Simulation summary

According to HSE06, tetragonal Lu2SiGeS2 [P-4m2, #115] has a calculated energy gap of 0.00 eV.

According to r2SCAN, cubic Ba2ZnCd [Fm-3m, #225] has a lowest zone-center optical phonon frequency (negative if imaginary) of 53.62 cm^-1.

According to LDA, monoclinic V4CN3 [P2/m, #10] (remark: doubtful: it includes the strain energy of another functional's geometry) has an E_form of -1.21 eV per atom.

At the PBEsol level, orthorhombic CuIr3 [Cmmm, #65] (uniaxially strained by +2.4% along [100]) shows a N(E) within ~0.2 eV of E_F of 1.567 states/eV per atom, a mean Fermi velocity ⟨v_F⟩ of 3.020 10⁵ m/s, an E_strain of 8.042 meV/atom and a σ (uniaxial, tension positive) of 7.492 GPa.

At the r2SCAN level, monoclinic MgPb4Te3SSe [Cm, #8] shows a cell volume per atom of 30.4 Å3/atom.

According to r2SCAN+SOC, CsRb3Ca4As2Sb2 [I4mm] has an energy relative to the composition-weighted average of Cs2Ca2AsSb and Rb2Ca2AsSb in their P4mm forms of 1.932 meV/atom.

According to HSE06, monoclinic Cd4Zn2SeS3Te2 [C2, #5] ((001) biaxial strain, ε = -3%) has a calculated energy gap of 1.55 eV.

At the r2SCAN+D3(BJ)-ATM level, orthorhombic RbLiBr2 [Immm, #71] shows a cell volume per atom of 30.8 Å3/atom. As measured, RbLiBr2 (Cmcm) has a volume of 31.56 Å³/atom (diffraction).

At the r2SCAN+SOC level, cubic LiCu3TiSe4 [P-43m, #215] shows a m_h* (harmonic average over directions) of 0.625 m₀.

At the HSE06+D3(BJ) level, Ti4SnGeAs2Te4 [I-42m] (at 1.5 GPa) shows a N(E) within ~0.4 eV of E_F of 0.301 states/eV per atom.

According to HSE03, Mg3ZnN [Pm-3m] has a calculated energy gap of 0.00 eV.

According to OFR2, orthorhombic Sc3TaN4 [Cmmm, #65] has an E_form of -2.01 eV per atom.

According to LDA, rhombohedral Sb has a cell volume per atom of 30.2 Å3/atom. As measured, Sb (R-3m) has a volume of 29.99 Å³/atom (78 K, diffraction).

At the PET-OMAD-S (machine-learned potential) level, tetragonal LiMg2NTe [P4/mmm, #123] shows an E_form of -0.83 eV per atom.

At the HSE06 level, trigonal Ga2AlBP4 [P3m1, #156] ((10-10) biaxial strain, ε = +1.5%) shows a cell volume per atom of 18.6 Å3/atom.

At the PET-OMat-S (machine-learned potential) level, cubic CuGaC4N4 [P-43m, #215] shows a cell volume per atom of 20.1 Å3/atom.

At the PBEsol level, tetragonal TiTaSi [P4/nmm, #129] shows a lowest zone-center optical phonon frequency (negative if imaginary) of 134.9 cm^-1.

At the AFQMC level, KHF2 [R-3m] shows an E_coh per atom of 3.656 eV per atom.

At the BLYP level, orthorhombic Co4HfNbSi4 [Cmmm, #65] shows a cell volume per atom of 13.6 Å3/atom.

According to r2SCAN, rhombohedral Cd3HgSTe3 [R3m, #160] (remark: doubtful) has a κ_L along the c axis at 300 K of 1.055 W m-1 K-1.

At the WC level, monoclinic Mg2C3 [C2/m, #12] ((100) biaxial strain, ε = +3%) (remark: without LO-TO splitting) shows a highest Γ-point phonon frequency of 1717 cm^-1.

At the PBEsol level, tetragonal TiPt3In2 [P4/mmm, #123] shows an E_form of -0.60 eV per atom.

At the optB88-vdW level, monoclinic Bi2Se3 [C2/m, #12] shows a cell volume per atom of 30.3 Å3/atom. When Bi2Se3 (R-3m) is measured, the volume is 28.38 Å³/atom (diffraction).

According to PBEsol+SOC, tetragonal Sr2MgZn [P4/mmm, #123] ([100]–[001] shear strain: +1.12%) has a lowest zone-center optical phonon frequency (negative if imaginary) of 79.34 cm^-1.